Calculated properties

## rhombohedral RbLaS2(11-20) surface (R-3m), 6.4 Å slab
WC results
calculated band gap: 1.77 eV
experimental value: RbLaS2 (R-3m): band gap 3.84 eV (doped, band edge in photoluminescence excitation)

## Ca8As5Se (I-4), Si substituting for As (site 1 of 2), 1 in 10
DFT (LDA) results
remark: doubtful: it includes the strain energy of another functional's geometry
ΔE_sub: 2.43 eV